Simulation summary

| formula | space group | method | calculated energy gap [eV] | experiment |
|---|---|---|---|---|
| BaSrHf2O6 | P42/mcm, No. 132 | r2SCAN+rVV10 | 4.42 | - |
| KInTe2 | I4/mcm, No. 140 | DD-r2SCANH with spin-orbit coupling | 1.91 | - |
| LiLuO2 | P3m1 | HSE06 | 5.85 | - |
| CaBeF4 | Cmcm, No. 63 | r2SCAN | 8.71 | - |
| HgBF4 | P3m1, No. 156 | r2SCAN | 1.67 | - |
| LiBePS4 | I-4, No. 82 | HSE06 | 3.81 | - |
| SrGa2S4 | I-4 | HSE06 | 3.85 | SrGa2S4 (orthorhombic layered, Fddd): band gap = 3.93 eV (powder, UV-vis-NIR diffuse reflectance) |
| TlAgCdSe2 | P2/m | r2SCAN+rVV10 | 0.59 | - |
| Zr2AgCd | P4/mmm, No. 123 | optB86b-vdW | 0.00 | - |
| Li4HgP2 | R-3m | HSE06 | 1.14 | - |
| YAuIn | P-62m, No. 189 | r2SCAN | 0.00 | - |
| AgBiI4 | P2/m, No. 10 | HSE06 | 2.06 | AgBiI4 (rudorffite, hexagonal setting, R-3m): band gap = 1.72 eV (powder, UV-vis diffuse reflectance) |
| alpha-GaGeTe | - | DD-RSH-CAM with spin-orbit coupling | 0.95 | - |
| MgHgF4 | Cmmm, No. 65 | HSE06 | 4.11 | - |
| RbSbO3 | Cmmm, No. 65 | HSE06 | 1.64 | - |
| TlNbF3 | Pm-3m, No. 221 | HSE06 | 0.59 | - |